Calculated properties

Li2AgGe (R-3m) was studied in LDA, where its density of states within about 0.4 eV of the Fermi level equals 0.192 states/eV per atom.
Within PBEsol, PtPdSi2 (Pmn21) (+0.5% uniaxial strain along [100]) is found to have a density of states within about 0.2 eV of the Fermi level of 0.249 states/eV per atom, an energy relative to the unstrained cell of 0.092 meV/atom and a uniaxial stress, positive in tension of 0.620 GPa.
Within MACE-MPA-0 (machine-learned potential), ordered CuIn0.75Ga0.25O2 (P-3m1) (under biaxial strain of +1.5% in the (0001) plane) is found to have an energy relative to the unstrained cell of 3.352 meV/atom and a mean in-plane stress, positive in tension of 2.535 GPa.
Within PBE, Sr2CaF6 (Immm) is found to have a mean electronic relative permittivity of 2.265.
ordered CdS0.5Se0.5 (R3m) was studied in SevenNet-l3i5+D3(BJ) (machine-learned potential) (remark: without LO-TO splitting), where its highest zone-center phonon frequency equals 257 cm⁻¹.
Li12ReMoN8 (P-4m2) was studied in PET-OMat-S (machine-learned potential), where its shear modulus (Hill average) equals 68.39 GPa, its Young's modulus (Hill average) equals 158.8 GPa, its elastic constant C11 equals 179.1 GPa, its elastic constant C12 equals 46.95 GPa, its elastic constant C13 equals 27.11 GPa and its elastic constant C33 equals 149.1 GPa.
YIn2GaN4 (Cm) was studied in PBE (remark: without LO-TO splitting), where its highest zone-center phonon frequency equals 605 cm⁻¹.
An ultrathin sheet of niobium disulfide (NbS2) (cell parameters taken from NbSe2) was studied in revPBE, where its work function equals 6.1 eV.
Within PBE, FeCoPtNi (Pmmm) (at p = 4.5 GPa) is found to have a net magnetic moment of 1.4 μB per atom. Measurements on FeCoPtNi (alloy, Fm-3m) at ambient pressure find a saturation moment per atom of 1.452 μB (50 K, isothermal magnetization).
Within rVV10, CdI2-type VCl2 (P-3m1) (remark: not the ground state) is found to have a net magnetic moment of 1.0 μB per atom.
Within PET-OMat-S (machine-learned potential), BaSrZrSnO6 (F-43m) (uniaxial strain ∥ [001]: -1.5%) is found to have an energy relative to the unstrained cell of 2.508 meV/atom and a uniaxial stress, positive in tension of -3.771 GPa.
Within HSE03, boron arsenide (BAs) (P-6m2) is found to have a computed band gap of 0.8 eV. In experiments on BAs (zincblende, F-43m), the band gap is 1.82 eV.
Within PBEsol, SnSi5C6 (P3m1) (at p = 3 GPa) is found to have a lattice constant a of 3.143 Å, a lattice constant c of 15.50 Å, a density of 4.148 g/cm³, a mean distance to the nearest neighbour of 1.888 Å, a shortest distance from C to its first shell of neighbours of 1.833 Å and a longest distance from C to its first shell of neighbours of 2.040 Å.
Within PET-OMat-S (machine-learned potential), Ta2MoN3 (P-6) (remark: without LO-TO splitting) is found to have a highest zone-center phonon frequency of 658 cm⁻¹.
CaCd9Co2 (P6/mmm) was studied in rSCAN (remark: doubtful: the run may have ended in a false, metastable or unconverged electronic or spin state), where its density of states within about 0.4 eV of the Fermi level equals 0.621 states/eV per atom and its largest spin moment on one atom equals 0.000 μB.
GaAl2N3 (P3m1) ([11-20], [1-100] shear strain component = +4.5%) was studied in r2SCAN (remark: doubtful), where its hole mass (harmonic mean over directions) equals 0.606 m_e.
Within r2SCAN, CuCr2O4 (Fd-3m) is found to have a net magnetic moment of 0.7 μB per atom. In the lab, CuCr2O4 (tetragonally distorted normal spinel, I41/amd) shows a saturation moment per atom of 0.071 μB.
GaAl2BAs4 (Cm) (+2.4% uniaxial strain along [100]) was studied in SevenNet-l3i5+D3(BJ) (machine-learned potential), where its volume equals 21 Å³ per atom.
Within PBEsol, lithium tellurate (Li2TeO4) (Cmcm) is found to have a lowest optical phonon at the zone centre (negative if imaginary) of 37.38 cm⁻¹, a mean electronic relative permittivity of 3.454 and a long-wavelength refractive index (mean over directions) of 1.859.
Within LDA, cubic perovskite potassium cadmium fluoride is found to have a volume of 16 Å³ per atom. Experiment gives KCdF3 (Pnma) a volume of 16.13 Å³/atom (diffraction).
Within PBE, hafnium nitride (HfN) (Fm-3m) (cell parameters taken from InN) is found to have a bulk modulus of 152 GPa. In the lab, unstrained HfN (Fm-3m) shows a bulk modulus of 260 GPa.
MnFeCo3Pd3 (P4mm) was studied in WC, where its net magnetic moment equals 1.6 μB per atom.
ZrO2 (Pca21) (+2.4% uniaxial strain along [100], other dimensions held) was studied in r2SCAN, where its mean distance to the nearest neighbour equals 2.070 Å, its shortest distance from Zr to its first shell of neighbours equals 2.042 Å and its longest distance from Zr to its first shell of neighbours equals 2.354 Å.
Within PBEsol, Cs4GaVAs4 (I222) (-1.2% biaxial strain in the (010) plane) is found to have a volume of 34 Å³ per atom.
Within HSE06@PBE, BeCdNCl (P3m1) (at 10 GPa) is found to have a computed band gap of 1.6 eV.
ordered SnPtS3.5Se0.5 (Cm) (ε = -3% along [010], all other strain components zero) was studied in PBE, where its mean electron effective mass equals 0.44 electron masses.
4H-barium ruthenate (P6_3/mmc) (under biaxial strain of +1% in the (0001) plane) was studied in CHGNet 0.3.0 (machine-learned potential), where its volume equals 14 Å³ per atom. Experimentally, unstrained BaRuO3 (R-3m) has a volume of 13.78 Å³/atom (diffraction).
Within PET-MAD-S 1.6 (machine-learned potential), ordered HgS0.5Se0.5 (P3m1) ((0001) biaxial strain, ε_∥ = -3.6%, ε_⊥ = 0) is found to have a lowest optical phonon at the zone centre (negative if imaginary) of 11.65 cm⁻¹.
PX-phase lead titanate was studied in HSE06, where its computed band gap equals 3.5 eV.
Within PBEsol, ScCu2InO4 (P2/m) (-1.5% uniaxial strain along [100]) is found to have a volume of 13 Å³ per atom.
Within GW (G₀W₀@PBE), KNbSe2 (P6_3/mmc) ((0001) biaxial strain, ε_∥ = -3%, ε_⊥ = 0) is found to have a computed smallest direct gap of 1.726 eV.
CdI2-type titanium ditelluride was studied in r2SCAN+rVV10, where its density of states within about 0.2 eV of the Fermi level equals 0.391 states/eV per atom and its mean Fermi velocity equals 4.031 10⁵ m/s.